First-principles data

| Crystal | Symmetry | System | Theory | Remark | Result | experimental value |
|---|---|---|---|---|---|---|
| ordered Ta0.9375Nb0.0625 | Cmmm, orthorhombic | - | DFT (r2SCAN) | - | lattice constant a 6.641 Å; b 9.312 Å; c 9.354 Å | - |
| Ge3SiC | C2/m, monoclinic | - | DFT (r2SCAN) | - | lattice constant a 11.98 Å; b 3.682 Å; c 9.076 Å | - |
| Ti | R-3m, rhombohedral | - | DFT (r2SCAN) | - | lattice constant a 2.926 Å; c 21.07 Å; ρ_calc 4.578 g/cc; mean nearest-neighbour (NN) spacing 2.875 Å; closest atom–atom distance 2.875 Å | Ti (hexagonal, P63/mmc): density = 4.54 g/cm³ |
| Ge2SnF8 | C2/m, monoclinic | - | r2SCAN+rVV10 | - | lattice constant a 9.183 Å; b 7.176 Å; c 5.089 Å | - |
| Zn3In2Se6 | R3, rhombohedral | Hg_In center (site 2 of 2), 1 of 6 replaced | DFT (r2SCAN) | - | lattice constant a 6.981 Å; c 20.00 Å; average of the 4 shortest interatomic distances from the doping site 2.658 Å; relative change in volume per atom -0.621 % | - |
| V3Mo | - | thin (100)-oriented layer, thickness ≈ 9 Å, indexed as {100} in the underlying cubic cell | DFT (PBEsol) | - | lattice constant a 4.256 Å; b 8.453 Å; mean nearest-neighbour (NN) spacing 2.479 Å; distance between the outermost atomic planes 7.417 Å | - |
| A15 Cr3Rh | - | Co_Rh center, 1 of 8 replaced | DFT (r2SCAN) | doubtful: the cells may be in different spin or electronic states, so their differences needn't come from the stated change | lattice constant a 4.776 Å; average of the 12 shortest interatomic distances from the doping site 2.729 Å; relative change in volume per atom 12.42 % | - |
| MnFe2CoNi2 | P4mm | - | DFT (PBEsol) | - | lattice constant a 2.445 Å; c 10.53 Å; ρ_calc 9.049 g/cc; mean nearest-neighbour (NN) spacing 2.421 Å; closest atom–atom distance 2.374 Å | - |
| chalcopyrite CuInTe2 | - | Mn_Cu center, 1 of 10 replaced | DFT (r2SCAN) | - | lattice constant a 6.269 Å; c 12.57 Å; average of the 4 shortest interatomic distances from the doping site 2.730 Å; relative change in volume per atom 1.877 % | - |
| ordered CaMg1.5Zn0.5 | R-3m, rhombohedral | - | DFT (r2SCAN) | - | lattice constant a 6.061 Å; c 14.64 Å | - |
| RuIr3Co3 | P63/m | - | DFT (PBEsol) | - | lattice constant a 6.921 Å; c 4.187 Å | - |
| trirutile ZnTa2O6 | - | Ge_Ta center, 1 of 8 replaced | DFT (r2SCAN) | - | lattice constant a 4.713 Å; c 9.149 Å; average of the 6 shortest interatomic distances from the doping site 1.913 Å; relative change in volume per atom -1.510 % | - |
| ordered In0.25Al0.75As | Pmm2, orthorhombic | Pb_In center, 1 of 4 replaced | DFT (r2SCAN) | - | lattice constant a 4.090 Å; b 8.224 Å; c 5.816 Å; average of the 4 shortest interatomic distances from the doping site 2.773 Å; relative change in volume per atom 1.339 % | - |
| TeI4 | P-1, triclinic | Cl_I center (1-fold site), 1 of 24 replaced | rVV10 | - | lattice constant a 7.119 Å; b 7.245 Å; c 8.432 Å; average distance from the dopant site to its nearest neighbor 2.479 Å; relative change in volume per atom -0.788 % | - |
| ZrMo2O8 | P-3m1, trigonal | Zn_Mo center, 16.7% Zn-doped | r2SCAN+D3(BJ) | - | lattice constant a 6.015 Å; c 4.904 Å; average of the 4 shortest interatomic distances from the doping site 1.976 Å; relative change in volume per atom -11.90 % | - |
| MgV2O4 | I4_1/amd, tetragonal | - | DFT (r2SCAN) | - | lattice constant a 5.855 Å; c 8.584 Å | - |
| Mg4Pt5Al | P4/mmm, tetragonal | Ga_Al center, 1 of 4 replaced | DFT (r2SCAN) | - | lattice constant a 2.956 Å; c 17.49 Å; average of the 12 shortest interatomic distances from the doping site 2.729 Å; relative change in volume per atom 0.123 % | - |
| BeCd4Se5 | I-4, tetragonal | - | DFT (r2SCAN) | - | lattice constant a 9.342 Å; c 17.86 Å | - |
| ordered SnS0.75Se0.5Te0.75 | P3m1, trigonal | - | r2SCAN+D3(BJ) | - | lattice constant a 3.864 Å; c 25.21 Å | - |
| Mg14ZrAl | Amm2 | - | DFT (r2SCAN) | - | lattice constant a 10.19 Å; b 6.190 Å; c 11.12 Å | - |
| UCu2P2O10 | C2/m, monoclinic | - | DFT (PBEsol) | - | lattice constant a 14.12 Å; b 5.775 Å; c 5.039 Å | a = 14.04, b = 5.76, c = 5.028 Å (on the paper's own axes) |
| Mg2ZrPt3 | P4/mmm | Sc substituting for Zr, 1 in 4 | DFT (r2SCAN) | - | lattice constant a 3.075 Å; c 10.42 Å; average of the 12 shortest interatomic distances from the doping site 2.917 Å; relative change in volume per atom -0.221 % | - |
| UB2 | P6/mmm, hexagonal | La_U center, 1 of 12 replaced | DFT (r2SCAN) | - | lattice constant a 3.094 Å; c 4.049 Å; average of the 12 shortest interatomic distances from the doping site 2.745 Å; relative change in volume per atom 1.810 % | - |
| Ru4Ir | P-6m2, hexagonal | - | DFT (r2SCAN) | - | lattice constant a 2.715 Å; c 21.46 Å | - |
| NiAgCu2 | I4/mmm, tetragonal | - | DFT (r2SCAN) | - | lattice constant a 3.754 Å; c 7.144 Å | - |
| ordered InTe0.25Se0.375S0.375 | - | As_Se center (site 3 of 3) in a sheet, 1 of 6 replaced | DFT (r2SCAN) | - | lattice constant a 4.010 Å; b 14.02 Å; distance between the outermost atomic planes 5.681 Å; average of the 3 shortest interatomic distances from the doping site 2.617 Å; relative change in area per atom -1.216 % | - |
| enargite-type copper selenophosphate | - | B-for-Cu substitution (site 1 of 2), sublattice concentration 1/12 | DFT (r2SCAN) | - | lattice constant a 7.868 Å; b 6.568 Å; c 6.288 Å; average of the 4 shortest interatomic distances from the doping site 2.083 Å; relative change in volume per atom -0.447 % | - |
| MgNi4O8 | R-3m, rhombohedral | - | DFT (PBEsol) | - | lattice constant a 5.647 Å; c 14.59 Å | - |
| Ta5AlSi2 | Fmmm, orthorhombic | Pb_Al center, 1 of 4 replaced | DFT (r2SCAN) | - | lattice constant a 9.376 Å; b 9.378 Å; c 11.95 Å; average of the 10 shortest interatomic distances from the doping site 2.880 Å; relative change in volume per atom 1.359 % | - |
| Ga5P3As2 | C2 | - | DFT (r2SCAN) | - | lattice constant a 12.37 Å; b 5.534 Å; c 8.746 Å; ρ_calc 4.637 g/cc; mean nearest-neighbour (NN) spacing 2.379 Å; β (conventional cell) 135.0 ° | - |
| Y2RuNi | P4/mmm, tetragonal | Hf_Y center, 1 of 16 replaced | DFT (r2SCAN) | - | lattice constant a 3.381 Å; c 6.706 Å; average of the 8 shortest interatomic distances from the doping site 2.786 Å; relative change in volume per atom -0.976 % | - |
| Hf2MnPd9 | P4/mmm, tetragonal | - | DFT (r2SCAN) | - | lattice constant a 3.968 Å; c 11.82 Å | - |